DFT results

| Crystal | Symmetry | Case | expt. | Theory | Remark | Result |
|---|---|---|---|---|---|---|
| ZrSi4CGe4 | Imm2 | - | - | PBE | - | atomic volume 20.4 Å^3/atom |
| Li4NbO4 | I4/m | +0.5% biaxial strain in the (001) plane | - | PET-OMAD-S (machine-learned potential) | - | atomic volume 10.6 Å^3/atom |
| InScYN3 | P3m1 | - | - | optB88-vdW | - | atomic volume 13.0 Å^3/atom |
| ordered In0.5Ga0.5N | P-4m2 | - | - | PBE | without LO-TO splitting | highest phonon wavenumber at q = 0 (without LO–TO splitting) 590 cm⁻¹ |
| Ni3Pt3CoMn | P-4m2 | -2.25% biaxial strain in the (001) plane, other dimensions held | - | PET-OMat-S (machine-learned potential) | - | strain energy Es 15.39 meV atom⁻¹; mean in-plane normal stress in the tension-positive convention -7.480 GPa |
| AlTlMg2Cl8 | Cmmm | at 0.5 GPa | - | HSE06@PBE | - | theoretical direct band gap 3.695 eV |
| ordered CdS0.5Se0.25Te0.25 | P3m1 | - | - | PBE | - | lowest ω_opt(Γ) (< 0 if imaginary) 24.18 cm⁻¹ |
| LaZn2SbO6 | R-3 | - | - | MACE-MPA-0 (machine-learned potential) | - | atomic volume 14.0 Å^3/atom |
| Co9Ni3Zn2P7 | P-6 | - | - | PBE | - | maximum local spin moment 0.000 Bohr magnetons |
| ordered AlP0.5As0.5 | P-4m2 | +1.5% shear strain between [100] and [001] | - | PBE | - | theoretical energy gap 1.22 eV |
| TaGaO4 | I41/amd | - | - | PBE | doubtful | direction-averaged hole mass mh (harmonic mean) 1.026 mₑ |
| MgZnO2 | R3m | +2.4% biaxial strain in the (0001) plane, other dimensions held | Mg0.5Zn0.5O (alloy): band gap = 4.5 eV (film, metastable solid solution) | PBE0 | - | theoretical energy gap 3.93 eV |
| α-quartz SiO2 | P3221 | -2% biaxial strain in the (0001) plane | unstrained SiO2 (P3221): highest zone-centre phonon = 1157 cm⁻¹ (1.5 K, infrared reflectivity fit) | non-SCC DFTB (tight binding) | without LO-TO splitting | highest phonon wavenumber at q = 0 (without LO–TO splitting) 1170 cm⁻¹ |
| rock-salt CuCl | - | - | CuCl (F-43m): formation enthalpy = -137 kJ/mol (298 K) | PBEsol | - | formation energy per atom -0.20 eV atom⁻¹ |
| ScInO3 | P3m1 | +1.2% biaxial strain in the (11-20) plane | - | GLLB-SC | - | theoretical direct band gap 4.194 eV |
| ordered Ba0.5Sr0.5TiO3 | Pmm2 | +0.75% uniaxial strain along [100] | Ba0.5Sr0.5TiO3 (alloy, Pm-3m): smallest direct gap = 3.96 eV (film, optical transmittance) | vdW-DF-cx | - | theoretical direct band gap 2.092 eV |
| ordered Si0.5Ge0.5 | Ama2 | +1% uniaxial strain along [010] | - | PBE | - | atomic volume 22.6 Å^3/atom |
| In2S3 | R-3m | -0.75% biaxial strain in the (0001) plane | - | PET-OMat-S+D3(BJ) (machine-learned potential) | - | lowest ω_opt(Γ) (< 0 if imaginary) -66.18 cm⁻¹ |
| MnSe2 | Pa-3 | - | - | LDA | - | atomic volume 15.8 Å^3/atom |
| GaAlNAs | Pmm2 | - | - | MACE-MPA-0 (machine-learned potential) | doubtful: it relaxed to a cell whose proportions differ from the given one's by over 8% | atomic volume 16.2 Å^3/atom |
| 2H delafossite AlCuO2 | - | - | volume = 9.99 Å³/atom (diffraction) | rigid-ion Morse (force field) | - | atomic volume 9.8 Å^3/atom |
| kagome-staircase V2Mn3O8 | - | - | a = 6.26, b = 11.725, c = 8.494 Å (diffraction, on the paper's own axes) | PBE+U | - | a-axis lattice constant 6.331 Å; unit-cell parameter b 11.90 Å; cell parameter along the c axis 8.625 Å |
| FeBr2 | - | ultrathin sheet | - | rSCAN | - | DOS near EF (about ±0.2 eV) 0.719 states/eV per atom; spin polarization P close to the Fermi level -100 %; maximum local spin moment 3.472 Bohr magnetons |
| Fe2PtPd | Pmmm | on the lattice of Fe2PtNi | - | BLYP | - | theoretical energy gap 0.00 eV |
| GaAgSeTe | R3m | - | - | PBE+D3(BJ) | - | formation energy per atom -0.01 eV atom⁻¹ |
| C | - | ultrathin sheet | - | GFN1-xTB (tight binding) | - | average two-dimensional elastic modulus E2D 346.1 N/m |
| NiSi2 | Fm-3m | -2.25% uniaxial strain along [110] | - | r2SCAN | - | DOS near EF (about ±0.2 eV) 0.277 states/eV per atom; average electron speed at the Fermi level 6.609 10⁵ m/s |
| Lu2Rb3P3 | R-3m | - | - | PBEsol | - | theoretical energy gap 0.00 eV |
| ReSeTe | R3m | - | - | PBE+D3(BJ) | - | calculated density 10.23 g/cm³; average nearest-neighbor distance ⟨dNN⟩ 2.581 Å; a-axis lattice constant 3.298 Å; cell parameter along the c axis 20.30 Å; Re-site bond length averaged over the 6 nearest neighbours 2.623 Å |
| ReMoW2S8 | Pm | - | - | PBE+D3(BJ) | - | DOS near EF (about ±0.4 eV) 0.312 states/eV per atom |
| ZrSi3CGe3 | Pmm2 | - | - | PW91 | - | DOS near EF (about ±0.2 eV) 0.156 states/eV per atom |
| Ge3As4 | P-43m | - | - | GW (G0W0 from PBE) | doubtful: the step to a band edge, which was taken from another method's bands, may not hold here | theoretical direct band gap 0.541 eV |